At the r²SCAN level, ZrSiC₂ [R3m] (uniaxial strain ∥ [0001]: +1.5%) shows a volume of 13.5 Å³/atom.
According to PBE, corundum-type titanium(III) oxide (biaxially strained by +2% in the (101̄0) plane) has a volume of 10.8 Å³/atom. As measured, unstrained Ti2O3 (R-3c) has a volume of 10.53 Å³/atom (diffraction).
According to GFN1-xTB (tight binding), Ti4VCrC4 [C2/m] has a volume of 10.5 Å³/atom.
According to PBE, Pt₃IrSi₄ [Pm] has a volume of 15.1 Å³/atom.